Simulation summary

We ran HSE06 on gahnite (ZnAl₂O₄) and found that its calculated least direct gap is 5.99 eV.
When hexagonal YGaO₃ (P6₃cm) is calculated with HSEsol, the calculated least direct gap is 4.83 eV, the calculated band gap with spin-orbit coupling is 4.80 eV, the density is 5.73 g/cm³ and the energy above competing phases is 37 meV/atom.
We ran r2SCANh on BaVTeO₆ (P-31c) and found that its calculated least direct gap is 2.37 eV, its density is 5.14 g/cm³ and its energy above competing phases is 28 meV/atom.
When Lu₂Se₂S (R-3m) is calculated with HSE06, the calculated least direct gap is 2.84 eV and the calculated band gap with spin-orbit coupling is 2.18 eV.
When KMgAs (P4/nmm) is calculated with HSE06, the calculated least direct gap is 2.00 eV and the calculated band gap with spin-orbit coupling is 1.86 eV.
When Al₂GeI₈ (C2/m) is calculated with HSE06, the calculated least direct gap is 3.55 eV and the calculated band gap with spin-orbit coupling is 3.22 eV.
We ran HSE06 on LiScO₂ (I4₁/amd) and found that its calculated least direct gap is 5.79 eV.
We ran HSE06 on wurtz-kesterite Ag₂ZnSiS₄ and found that its calculated least direct gap is 3.11 eV and its calculated band gap with spin-orbit coupling is 2.99 eV. Experimentally, Ag2ZnSiS4 (Pc) has an optical gap of 3.28 eV (at an unstated temperature, by diffuse reflectance spectroscopy) and a band gap of 3.28 eV (monoclinic, direct).
When Ca₃Ga₃Ge₂TaO₁₄ (P321) is calculated with HSE06, the calculated least direct gap is 5.53 eV, the density is 4.98 g/cm³ and the energy above competing phases is 15 meV/atom.
We ran HSE06 on KZnScTe₃ (Cmcm) and found that its calculated least direct gap is 1.72 eV.
We ran HSE06 on ordered Mg₀.₂₅Cd₀.₅Zn₀.₂₅Te (I-4) and found that its calculated least direct gap is 2.05 eV, its calculated band gap with spin-orbit coupling is 1.75 eV, its density is 5.13 g/cm³ and its energy above competing phases is 6 meV/atom.
When AgZnGaS₃ (C222₁) is calculated with HSE06, the calculated least direct gap is 2.40 eV, the calculated band gap with spin-orbit coupling is 2.39 eV, the density is 4.45 g/cm³ and the energy above competing phases is 13 meV/atom.